Computed values

Calculations on a neutral Ti vacancy in TiIrSi2 (P21/m) (32-atom cell, from the pure elements) with MACE-MPA-0 (machine-learned potential) yield a formation energy of 1.51 eV.
With GGA-PBEsol, we obtain for Ga2PAs (Pmn21) a theoretical E<sub>gap</sub> of 1.03 eV. Experimentally, Ga2PAs (alloy, F-43m) has a band gap of 2.0 eV (300 K).
With PBE0@PBE, we obtain for neutral antisite Ge on the Si sublattice (Ge<sub>Si</sub>) in ordered Si<sub>1.5</sub>Ge<sub>1.5</sub>N<sub>4</sub> (R3) (28-atom cell) a theoretical largest spacing between adjacent energy levels near the Fermi level of 5.235 eV and a theoretical energy gap between occupied and unoccupied states of 5.235 eV.
Calculations on the (11-20) surface of CoAg (P-6m2) (7.9 Å film) with EAM (force field) yield a surface energy γ of 1.25 J/m².